First-principles data

When 1T-platinum diselenide (P-3m1, trigonal) is calculated with PBE+D3(BJ), the ρ is 9.876 g/cm3, the avg. NN distance rNN is 2.526 Å, the a-axis lattice constant is 3.772 Å, the lattice parameter c is 4.819 Å and the average nearest-neighbor distance at the 6-coordinate Pt site is 2.526 Å. Experimentally, it has a density of 9.53 g/cm³ and a = 3.73, c = 5.07 Å (CdI2 type, X-ray diffraction). We ran DFT (PBE) on Ru2TiAl3 (Pmmm) and found that its ρ is 6.337 g/cm3, its avg. NN distance rNN is 2.585 Å, its a-axis lattice constant is 3.119 Å, its lattice parameter b is 4.224 Å, its lattice parameter c is 13.17 Å and its average nearest-neighbor distance at the 8-coordinate Ti site is 2.705 Å. We ran DFT (PBE) on CdZnO2 (Pmn21) and found that its ρ is 6.014 g/cm3, its avg. NN distance rNN is 2.051 Å, its a-axis lattice constant is 3.442 Å, its lattice parameter b is 6.170 Å, its lattice parameter c is 5.455 Å and its average nearest-neighbor distance at the 4-coordinate O site is 2.122 Å. When CdZnNI (R3m, rhombohedral) is calculated with r2SCAN meta-GGA, the ρ is 6.957 g/cm3, the avg. NN distance rNN is 2.462 Å, the a-axis lattice constant is 3.597 Å, the lattice parameter c is 20.37 Å and the average nearest-neighbor distance at the 3-coordinate Cd site is 2.502 Å. We ran DFT (PBE) on HfSe2 (hafnium diselenide) (I-42d, tetragonal) and found that its ρ is 5.215 g/cm3, its avg. NN distance rNN is 2.530 Å, its a-axis lattice constant is 6.271 Å, its lattice parameter c is 10.90 Å and its average nearest-neighbor distance at the 4-coordinate Hf site is 2.530 Å. Experiment gives HfSe2 (P-3m1) a density of 7.46 g/cm³. We ran PBE+D3(BJ) on AgAsNF (R3m, rhombohedral) and found that its ρ is 6.640 g/cm3, its avg. NN distance rNN is 2.223 Å, its a-axis lattice constant is 3.054 Å, its lattice parameter c is 20.05 Å and its average nearest-neighbor distance at the 3-coordinate Ag site is 2.410 Å. We ran DFT (PBEsol) on body-centered cubic tin and found that its ρ is 7.507 g/cm3, its avg. NN distance rNN is 3.243 Å, its a-axis lattice constant is 3.745 Å and its average nearest-neighbor distance at the 8-coordinate Sn site is 3.243 Å. Measurements on Sn (β, I41/amd) find a density of 7298.4 kg/m³ (288 K). We ran PBE+D3(BJ) on NaS2 (P-3m1) and found that its ρ is 2.586 g/cm3, its avg. NN distance rNN is 2.637 Å, its a-axis lattice constant is 3.353 Å, its lattice parameter c is 5.747 Å and its minimum Na–neighbor distance d_min is 2.816 Å. Experiment gives NaS2 (I-42d) a density of 2.08 g/cm³. When HfTiSe4 (P-4m2, tetragonal) is calculated with DFT (PBE), the ρ is 6.590 g/cm3, the avg. NN distance rNN is 2.627 Å, the a-axis lattice constant is 4.542 Å, the lattice parameter c is 6.622 Å and the average nearest-neighbor distance at the 2-coordinate Se site is 2.627 Å. We ran DFT (PBEsol) on 6H-silicon carbide (started as P63mc (form 1)) and found that its ρ is 3.216 g/cm3, its avg. NN distance rNN is 1.886 Å, its a-axis lattice constant is 3.081 Å, its lattice parameter c is 15.12 Å and its minimum Si–neighbor distance d_min is 1.885 Å. As measured, it has a density of 3.211 g/cm³ (6H, theoretical full density) and a = 3.08, c = 15.1 Å (6H, 300 K). We ran DFT (PBEsol) on Al2PAs (F-43m) and found that its ρ is 3.064 g/cm3, its avg. NN distance rNN is 2.397 Å and its a-axis lattice constant is 11.15 Å. When ZrHfTi2Si4 (Pmmm, orthorhombic) is calculated with r2SCAN meta-GGA, the ρ is 6.162 g/cm3, the avg. NN distance rNN is 2.687 Å, the a-axis lattice constant is 3.759 Å, the lattice parameter b is 4.441 Å, the lattice parameter c is 7.712 Å and the average nearest-neighbor distance at the 12-coordinate Hf site is 2.840 Å. We ran DFT (PBEsol) on WTi3Si2V2 (Pm, monoclinic) and found that its ρ is 6.968 g/cm3, its avg. NN distance rNN is 2.577 Å, its a-axis lattice constant is 4.395 Å, its lattice parameter b is 3.266 Å, its lattice parameter c is 8.082 Å and its lattice angle β of the conventional cell is 94.11 °. When InGaSb2 (P3m1, trigonal) is calculated with DFT (PBEsol), the ρ is 5.619 g/cm3, the avg. NN distance rNN is 2.714 Å, the a-axis lattice constant is 4.461 Å, the lattice parameter c is 14.68 Å and the average nearest-neighbor distance at the 4-coordinate Sb site is 2.740 Å. We ran DFT (PBEsol) on GaAl3N4 (P-43m) (+0.8% biaxial strain in the (001) plane) and found that its ρ is 3.983 g/cm3, its avg. NN distance rNN is 1.906 Å, its shortest Al–neighbor distance in the first coordination shell is 1.900 Å, its largest Al–ligand distance in the first coordination shell is 1.900 Å and its strain component in the direction normal to (001) is -0.892 %. When AgPb2Sn2 (Ccc2, orthorhombic) is calculated with r2SCAN meta-GGA, the ρ is 9.150 g/cm3, the avg. NN distance rNN is 2.941 Å, the a-axis lattice constant is 6.846 Å and the average nearest-neighbor distance at the 8-coordinate Ag site is 2.966 Å. When Se5O (C2, monoclinic) is calculated with PBE+D3(BJ), the ρ is 4.927 g/cm3, the avg. NN distance rNN is 2.154 Å, the a-axis lattice constant is 11.34 Å, the lattice parameter b is 4.325 Å, the lattice parameter c is 6.861 Å and the lattice angle β of the conventional cell is 124.6 °. When Mg4CuO5 (I4/mmm) is calculated with DFT (PBEsol), the ρ is 4.292 g/cm3, the avg. NN distance rNN is 2.093 Å, the a-axis lattice constant is 2.975 Å, the lattice parameter c is 21.05 Å and the average nearest-neighbor distance at the 6-coordinate Cu site is 2.106 Å. We ran DFT (PBEsol) on InWN2 (P63/mmc, hexagonal) and found that its ρ is 11.08 g/cm3, its avg. NN distance rNN is 2.232 Å, its a-axis lattice constant is 2.953 Å, its lattice parameter c is 12.97 Å and its average nearest-neighbor distance at the 6-coordinate In site is 2.650 Å. We ran PBE+D3(BJ) on YAlB2N4 (P3m1, trigonal) and found that its ρ is 4.223 g/cm3, its avg. NN distance rNN is 1.790 Å, its a-axis lattice constant is 2.712 Å, its lattice parameter c is 11.95 Å and its average nearest-neighbor distance at the 3-coordinate Y site is 2.204 Å. When hcp palladium (P63/mmc, hexagonal) is calculated with DFT (PBEsol), the ρ is 12.10 g/cm3, the avg. NN distance rNN is 2.720 Å, the a-axis lattice constant is 2.720 Å, the lattice parameter c is 4.559 Å and the average nearest-neighbor distance at the 12-coordinate Pd site is 2.744 Å. Experimentally, Pd (Fm-3m) has a density of 12.02 g/cm³ (wrought metal). When PbFeO2 (P4/mmm, tetragonal) is calculated with DFT (PBE), the ρ is 8.569 g/cm3, the avg. NN distance rNN is 2.140 Å, the a-axis lattice constant is 3.902 Å, the lattice parameter c is 3.756 Å and the average nearest-neighbor distance at the 8-coordinate Pb site is 2.708 Å. We ran DFT (PBE) on Mg3Hg4S2Se5 (R3m, rhombohedral) and found that its ρ is 5.652 g/cm3, its avg. NN distance rNN is 2.602 Å, its a-axis lattice constant is 4.296 Å, its lattice parameter c is 73.59 Å and its average nearest-neighbor distance at the 4-coordinate Hg site is 2.667 Å. We ran DFT (PBEsol) on Pb2CGe (P-4m2, tetragonal) and found that its ρ is 8.388 g/cm3, its avg. NN distance rNN is 2.453 Å, its a-axis lattice constant is 4.004 Å and its average nearest-neighbor distance at the 2-coordinate Pb site is 2.370 Å. We ran DFT (PBE) on HfTi4Cr2N7 (R3m, rhombohedral) and found that its ρ is 6.992 g/cm3, its avg. NN distance rNN is 2.116 Å, its a-axis lattice constant is 3.037 Å, its lattice parameter c is 51.04 Å and its average nearest-neighbor distance at the 6-coordinate Cr site is 2.092 Å. When SrSnPCl (R3m) is calculated with DFT (PBEsol), the ρ is 3.943 g/cm3, the avg. NN distance rNN is 2.790 Å, the a-axis lattice constant is 4.082 Å, the lattice parameter c is 23.88 Å and the average nearest-neighbor distance at the 6-coordinate Sr site is 2.935 Å. We ran DFT (PBEsol) on LuIn3 (Pm-3m, cubic) and found that its ρ is 9.300 g/cm3, its avg. NN distance rNN is 3.201 Å, its a-axis lattice constant is 4.526 Å and its average nearest-neighbor distance at the 12-coordinate Lu site is 3.201 Å. When it is measured, a = 4.553 Å (diffraction). We ran DFT (PBE) on SnSi3O8 (P3, trigonal) and found that its ρ is 2.543 g/cm3, its avg. NN distance rNN is 1.649 Å, its a-axis lattice constant is 5.246 Å, its lattice parameter c is 9.065 Å and its average nearest-neighbor distance at the 4-coordinate Sn site is 1.943 Å. When MgCuO2 (Pm, monoclinic) is calculated with DFT (PBE), the ρ is 4.008 g/cm3, the avg. NN distance rNN is 1.953 Å, the a-axis lattice constant is 5.286 Å, the lattice parameter b is 3.298 Å, the lattice parameter c is 11.39 Å and the lattice angle β of the conventional cell is 90.84 °. We ran DFT (PBE) on Ba3Ti2PbO9 (Amm2, orthorhombic) and found that its ρ is 6.720 g/cm3, its avg. NN distance rNN is 2.137 Å, its a-axis lattice constant is 4.136 Å, its lattice parameter b is 17.53 Å, its lattice parameter c is 5.856 Å and its average nearest-neighbor distance at the 6-coordinate Pb site is 2.159 Å. We ran DFT (PBEsol) on WP (tungsten phosphide) (P-6m2, hexagonal) and found that its ρ is 12.51 g/cm3, its avg. NN distance rNN is 2.446 Å, its a-axis lattice constant is 3.212 Å, its lattice parameter c is 3.190 Å and its average nearest-neighbor distance at the 6-coordinate P site is 2.446 Å. In the lab, WP (MnP-type, Pnma) shows a density of 12.3 g/cm³. When K3RbSeTe4 (R3m, rhombohedral) is calculated with DFT (PBE), the ρ is 3.343 g/cm3, the avg. NN distance rNN is 3.088 Å, the a-axis lattice constant is 10.41 Å, the lattice parameter c is 12.56 Å and the mean distance between the Te site and its first-shell neighbors is 2.785 Å.